DFT results

Within r²SCAN, SrCo2AsN (space group Cmcm) is found to have a bulk modulus B of 95 GPa.
Within r²SCAN, BaMgCuSn2 (space group I-4m2) is found to have a bulk modulus B of 48 GPa.
Within r²SCAN, Ca2Pt2In3Ge (space group Cm) is found to have a bulk modulus B of 78 GPa.
Rb3Ag2NiF9 (space group P-3m1) was studied in r2SCAN+U, where its bulk modulus B equals 72 GPa.
Within r²SCAN, MgRh6Ge4 (space group P-6m2) is found to have a bulk modulus B of 191 GPa.
Within r2SCAN+U, CuMgMn3O8 (space group Cm) is found to have a bulk modulus B of 133 GPa.
Within r²SCAN, SrCuZn (space group C2/m) is found to have a bulk modulus B of 42 GPa.
Within r²SCAN, olivine magnesium orthogermanate is found to have a bulk modulus B of 123 GPa. Experiment gives it a bulk modulus of 124.6 GPa (powder, synchrotron XRD in a diamond-anvil cell).